In3Al3PAs5 (P1) by DD-RSH-CAM → calculated largest E_g near the Fermi energy 1.631 eV, calculated HOMO-LUMO gap 1.631 eV
Ag2HgSnS2Se2 (C2), Cl_Se defect, 1 out of 8 by HSE → calculated largest E_g near the Fermi energy 0.580 eV, calculated HOMO-LUMO gap 0.000 eV
MgAl2O4 (I4_1/amd), Ge_Mg defect, 1 out of 4 by HSE → calculated largest E_g near the Fermi energy 3.374 eV, calculated HOMO-LUMO gap 3.374 eV
Sr2CaI6, 2D sheet by HSEsol → calculated largest E_g near the Fermi energy 5.204 eV, calculated HOMO-LUMO gap 5.204 eV
NaTl2AlF6 (Fm-3m), neutral Al vacancy, 40-atom cell by r²SCAN+D3(BJ)-ATM → calculated largest E_g near the Fermi energy 2.657 eV, calculated HOMO-LUMO gap 0.725 eV
ordered Mg1.5Zn0.5SnO3 (Pm), Se_O defect (next to 1 Mg and 3 Sn), 1 out of 24 by SOGGA11 → calculated largest E_g near the Fermi energy 1.124 eV, calculated HOMO-LUMO gap 1.124 eV
ordered HfS0.5Se1.5 (P2/m), Br_S defect, 1 out of 4 by r²SCAN+D3(BJ) → calculated largest E_g near the Fermi energy 0.959 eV, calculated HOMO-LUMO gap 0.000 eV; vs experiment: undoped HfS0.5Se1.5 (alloy, P-3m1): band gap 1.35 eV (300 K, optical absorption edge)
BaLaCuS2Se (Cmcm), neutral V_Ba defect, supercell size: 36 atoms by HSE → calculated largest E_g near the Fermi energy 1.967 eV, total spin moment per cell 2 Bohr magnetons, maximum site-projected spin moment 0.302 Bohr magnetons
Li3LuBr6 (C2) by mBEEF → calculated largest E_g near the Fermi energy 5.276 eV, calculated HOMO-LUMO gap 5.276 eV
Zn7Se5Te2 (R3m), P_Se defect (site 2 of 5), 1 out of 15 by EV93 → calculated largest E_g near the Fermi energy 1.188 eV, calculated HOMO-LUMO gap 0.000 eV
ReSTe (F-43m), Cu_Re defect, 1 out of 16 by HSE → calculated largest E_g near the Fermi energy 0.254 eV, calculated HOMO-LUMO gap 0.000 eV
ordered Cd0.4Zn0.6S (Cm) by HISS → calculated largest E_g near the Fermi energy 3.172 eV, calculated HOMO-LUMO gap 3.172 eV